DFT results

Fe3CoB3 in Pnma by r2SCAN -> largest local moment 2.38 Bohr magnetons, μ_0M_s 1.38 T, absolute value of the spin polarization at EF 34 %, energy of the lowest non-ferromagnetic order relative to the ferromagnetic state 19 meV per magnetic atom
FePO4 (iron phosphate) in I-4 by r²SCANh -> average volume per atom 16.6 A^3/atom; vs measured: FePO4 (P3121): volume = 13.73 Å³/atom (diffraction)
tetragonal triiron boride in I-4 by r2SCAN -> E_f -0.14 eV atom⁻¹
ThMnCoSn2 in P4/nmm by r2SCAN -> E_f -0.31 eV atom⁻¹
Sr2NiN2 in I4/mmm, (110) surface by r2SCAN -> surface formation energy 0.64 J m⁻²
TbOsO4 in P21/c by r2SCAN -> density 9.36 g/cc, formation energy with respect to competing phases -43 meV atom⁻¹
AgRuO3 in R-3 by r2SCAN -> calculated band gap Eg 0.57 eV
Mg3Sn in Pm-3m by r2SCAN -> E_f -0.14 eV atom⁻¹
wurtzite lithium bromide by r²SCAN+rVV10 -> minimum principal converse piezoelectric coefficient d with the field along the polar axis -9.1 pC/N, maximum thickness-shear electromechanical coupling coefficient k² 11.1 %, largest thin-film transverse piezoelectric coefficient e31,f 0.31 C/m², max. harvester FoM e31,f²/ε 2.1 GPa
Ca3O2 in P4/nmm by r2SCAN -> average volume per atom 19.9 A^3/atom
SrRu2Te5 in P2_1/c by r2SCAN -> E_f -0.76 eV atom⁻¹
SiB2CS2 in P3m1 by r²SCAN+rVV10 -> E_f -0.42 eV atom⁻¹
Ba4FeNbO8 in P21/c, (10-2) surface by r²SCAN+U -> surface formation energy 0.75 J m⁻²
GdZrO4 in P1 by r2SCAN -> average volume per atom 13.1 A^3/atom
CsV3Se3 in P2_1/m, double counting: fixed, kelvin: 600 by r²SCAN+DMFT at 600 K with a fixed double counting, paramagnetic -> PM-state E_gap (DMFT) 0.0 eV
La2V5Sb3 in Amm2 by r²SCAN+rVV10 (remark: the magnetic order is undecided) -> magnetization M 0.09 Bohr magnetons per atom
MnSc2S4 in Fd-3m by r2SCAN -> shear elastic modulus 30 GPa, Young's modulus of elasticity 79 GPa
Ag3ZnFe3F14 in R-3m by r2SCAN (remark: the magnetic order is undecided) -> magnetization M 0.24 Bohr magnetons per atom
Ti4CoIr in F-43m by r2SCAN -> density 7.98 g/cc, formation energy with respect to competing phases 13 meV atom⁻¹, cohesive energy 5.63 eV atom⁻¹
HfZnSi2 in P4/nmm by r2SCAN -> density 7.95 g/cc, formation energy with respect to competing phases 62 meV atom⁻¹, cohesive energy 4.66 eV atom⁻¹, DOS(EF) 0.20 per eV per atom
ZnMn3O4 in P-43m by r²SCAN+U -> shear elastic modulus 29 GPa, Young's modulus of elasticity 80 GPa
Mn20Al3C6 in Fm-3m by r2SCAN -> largest local moment 3.01 Bohr magnetons, μ_0M_s 0.00 T, absolute value of the spin polarization at EF 0.00 %, energy of the lowest non-ferromagnetic order relative to the ferromagnetic state -80 meV per magnetic atom
Zr2TiVMo4N3 in P4/mmm by r2SCAN -> magnetization M 0.00 Bohr magnetons per atom
Mn5AgAs2 in I4/mmm by r²SCAN+rVV10 -> E_f -0.13 eV atom⁻¹
SO (sulfur monoxide) in P3_1 by r²SCAN+rVV10 -> average volume per atom 19.9 A^3/atom
Na2MnN2 in Ibam, double counting: following, bands: r2scan, kelvin: 600 by r²SCAN+DMFT at 600 K, paramagnetic -> PM-state E_gap (DMFT) 0.0 eV, m*/m_band (DMFT) 1.40, Sommerfeld coefficient γ per formula unit from DMFT 7.3 mJ/(mol K²), largest long-lived local moment along one axis in paramagnetic DMFT 0.30 Bohr magnetons, largest instantaneous local magnetic moment along one axis from DMFT 1.83 Bohr magnetons
Sr2MgS3 in P6_3/mmc by r²SCAN+rVV10 -> average volume per atom 24.2 A^3/atom
Rb4K2Zr2Se2BrClF8 in P4mm by r2SCAN -> density 3.32 g/cc, formation energy with respect to competing phases 27 meV atom⁻¹, cohesive energy 4.47 eV atom⁻¹
B6P (boron subphosphide) in R-3m by HSE06 -> calculated min. direct gap 3.49 eV
NaBaTi4VTcO14 in R3 by r²SCAN+U -> density 4.83 g/cc
Ta4SnAs5 in R-3m by r²SCAN+rVV10 -> average volume per atom 18.7 A^3/atom
Mn2Fe4O3(PO4)3 in C2/c by r²SCAN+U -> E_f -2.15 eV atom⁻¹